DFT results

compound	space group	case	functional	remark	work function [eV]	lab value
YSc2InN4(010) slab	No. 12	4.9 Å slab	DFT (PBEsol)	-	3.9	-
NbIr3	-	(111)-cut slab, about 9 Å thick, with nickel in place of the outermost iridium	DFT (PBE)	-	4.7	-
TiB	Pnma	(001) surface, 9.0 Å film	DFT-LDA	-	3.9	-
GaSn	-	(100) film, about 11 Å thick, with Ge for the outermost Sn	PW91	-	4.2	-
ordered W0.5Mo0.5N(11-20) slab	No. 156	7.2 Å slab	DFT-LDA	-	4.5	-
Fe2PtNi(110) slab	No. 47	8.5 Å slab	DFT-LDA	-	5.4	-
ordered Sc0.5In0.5N(110) slab	No. 123	6.8 Å slab	WC	-	3.9	-
Pb (lead)	-	(0001)-cut slab, about 15 Å thick, with tin in place of the outermost lead	DFT (PBE)	-	4.0	-
Mn	Fm-3m	(001) surface, 13.8 Å film	DFT-LDA	doubtful	5.0	Mn (I-43m): work function 3.83 eV (recommended value)
ordered InP0.5Sb0.5	-	(11-20)-cut slab, film thickness ~8 Å, plane indexed on the ordered lattice, N replacing the outermost P atoms	HSE03	-	4.5	-
ordered Hf0.5Ti0.5SSe	-	P_S center in a sheet, substituted fraction x = 1/12	AM05	-	5.9	-
ordered W0.5Mo0.5S0.25Te1.75	No. 6	free-standing 2D crystal, 2 monolayers	optB88-vdW	doubtful	4.5	-
MnP-type PdSi	Pnma	(010) surface, 10.4 Å film	DFT (PBE)	-	4.6	-
Pd (palladium)	-	(311)-cut slab, about 10 Å thick, with cobalt in place of the outermost palladium	DFT-LDA	-	4.9	-
TiNiSi(100) slab	No. 129	5.4 Å slab	DFT (PBE)	-	4.2	-
AlPb(100) slab	No. 12	21.1 Å slab	DFT (PBEsol)	-	3.9	-
GeSe2 (germanium diselenide)	No. 164	free-standing 2D crystal, 2 monolayers	r2SCAN meta-GGA	doubtful	5.8	-
hexagonal molybdenum phosphide(11-20) slab	-	4.8 Å slab	DFT (PBEsol)	-	4.8	-
ordered Zr0.5Ti0.5N(110) slab	No. 123	11.0 Å slab	DFT (PBEsol)	-	2.5	-
PtAl(110) slab	No. 123	13.7 Å slab	DFT (PBE)	-	4.8	-
LuS (lutetium monosulfide)	-	(001)-cut slab, thickness t ≈ 11 Å	DFT-LDA	-	2.8	-
CoPd2Ni(110) slab	No. 25	4.3 Å slab	DFT (PBEsol)	-	5.1	-
hcp iridium(10-10) slab	No. 194	11.8 Å slab	vdW-DF-C09	-	5.3	Ir (Fm-3m): work function 5.3 eV (polycrystal, Richardson value with fitted prefactor, thermionic emission)
CaSi (calcium monosilicide)	-	(001)-cut slab, about 8 Å thick, with yttrium in place of the outermost calcium	DFT (PBEsol)	-	3.3	-
alpha-iron(110) slab	-	9.8 Å slab	DFT (PBEsol)	-	5.0	work function 5.05 eV (bcc, single crystal, (110) face)
RuNiAl2(110) slab	No. 123	10.5 Å slab	DFT (PBE)	-	4.8	-
Mg5In(10-10) slab	No. 189	9.6 Å slab	r2SCAN meta-GGA	-	3.6	-
GeBi2Se4	No. 160	free-standing 2D crystal, 2 monolayers	rev-vdW-DF2	doubtful	5.9	-
BaPb3	R-3m	(0001) surface, 22.9 Å film	DFT (PBE)	-	2.8	-
TiTaAl4(010) slab	No. 38	5.8 Å slab	DFT (PBE)	-	4.3	-
NiAs-type nickel bismuthide(10-10) slab	-	14.5 Å slab	DFT (PBE)	-	4.1	-
delafossite PdCoO2	R-3m	(11-20) surface, 8.4 Å film	DFT (PBEsol)	-	4.7	PdCoO2 (R-3m): work function 7.8 eV (single crystal, (0001) face, scanning tunnelling microscopy)